Computed values

When SiGe [Imm2] is calculated with PBEsol, the atomic volume is 21.4 Å³ per atom.

We ran r²SCAN on InGaP2 [Cm] and found that its atomic volume is 23.0 Å³ per atom.

We ran rev-vdW-DF2 on Al5BN6 [P-62m] and found that its atomic volume is 11.8 Å³ per atom.

Experiment gives PbBr2 (Pnma) a volume of 30.34 Å³/atom (diffraction). When lead dibromide [P6_3mc] is calculated with LDA, the atomic volume is 32.6 Å³ per atom.